Calculated properties

calcite-type aluminium orthoborate (R3̄c) was studied in DFT (r2SCAN), where its volume equals 7.9 Å³/atom. In experiments on AlBO3 (R-3c), the volume is 7.91 Å³/atom (diffraction). Within DFT-PBEsol, hexagonal Co₆IrNi (P6̄m2) is found to have a volume of 10.9 Å³/atom. monoclinic NbW₂Mo₃ (C2/m) (biaxially strained by +0.8% in the (001) plane) was studied in DFT (LDA), where its volume equals 15.6 Å³/atom. Within DFT-PBE, cubic PbSnHfTiO₆ (F4̄3m) (at 3 GPa) is found to have a volume of 13.0 Å³/atom. monoclinic Pb₅GeSi₂ (Cm) was studied in SevenNet-l3i5 (machine-learned potential), where its volume equals 35.0 Å³/atom. tetragonal HfTi₄N₅ (I4/m) was studied in MACE-MPA-0 (machine-learned potential), where its volume equals 10.1 Å³/atom. monoclinic TlGaSeTe (Cm) was studied in DFT-PBEsol, where its volume equals 28.7 Å³/atom. CsAgF₃ perovskite (I4/mcm) was studied in DFT (r2SCAN), where its volume equals 17.5 Å³/atom. In experiments on CsAgF3 (I4/mcm), the volume is 17.94 Å³/atom (diffraction).